Calculated properties

GGA-PBEsol predicts that ordered Ga0.5Al1.5BN3 (space group P3m1, #156) (remark: doubtful) has a CBM effective mass of 0.38 m_e. mBEEF gives Hg3SnSe2Te2 (space group P4/mmm, #123) a density of electronic states g(E) within roughly 0.2 eV on either side of the Fermi level of 0.395 states/eV per atom. r²SCAN gives Sc2SbS (space group R-3m, #166) (constrained to the Sc2BiS lattice) a calculated bandgap of 0.00 eV. GGA-PBEsol gives U2Pd2Sn (space group P4/mbm, #127) an a-axis lattice constant of 7.421 Å, a cell parameter along the c axis of 3.823 Å, a theoretical density of 12.74 g/cm^3 and a mean nearest-neighbour distance of 2.816 Å. As measured, it has a = 7.603 Å (X-ray diffraction). HSE predicts that ZrGa6 (space group Fm-3m, #225) has an enthalpy of formation of -0.26 eV atom⁻¹. GGA-PBEsol gives Nb11W (space group Immm, #71) (-0.75% uniaxial strain parallel to [010]) a mean atomic volume of 17.3 Å³/atom. r2SCAN+D3(BJ) predicts that Sn3SSe3Te2 (space group P3m1, #156) (ordered P3m1 structure with 0% unlike-atom pairs) has a theoretical density of 5.867 g/cm^3, a mean nearest-neighbour distance of 2.750 Å, an a-axis lattice constant of 3.888 Å and a cell parameter along the c axis of 38.07 Å. rev-vdW-DF2 predicts that CaSnI4 (space group C2/m, #12) has a hole eff. mass (directional harmonic avg.) of 0.614 m_e, a Hill-averaged shear modulus GH of 7.51 GPa, a modulus of elasticity (Hill average) of 19.13 GPa and a polycrystalline Poisson's ratio ν (Hill average) of 0.273. r²SCAN gives MgAu2SnS4 (space group P-42m, #111) an enthalpy of formation of -0.48 eV atom⁻¹. PET-MAD-S 1.6 (machine-learned potential) predicts that ordered MgS0.5Se0.25Te0.25 (space group I-42m, #121) (remark: without LO-TO splitting) has an ω_max(Γ) of 318 cm⁻¹. EAM (force field) predicts that TiCu2Al (space group P4/mmm, #123) (remark: doubtful: it relaxed to a cell whose proportions differ from the given one's by over 8%; without LO-TO splitting) has an ω_max(Γ) of 277 cm⁻¹. r2SCAN+D3(BJ) predicts that C5H12Cl2N4OZn (space group P-1, #2) (pressurized to 3 GPa) has a mean atomic volume of 8.9 Å³/atom. In experiments on C5H12Cl2N4OZn (P-1) at ambient pressure, the volume is 11.14 Å³/atom (100 K, diffraction).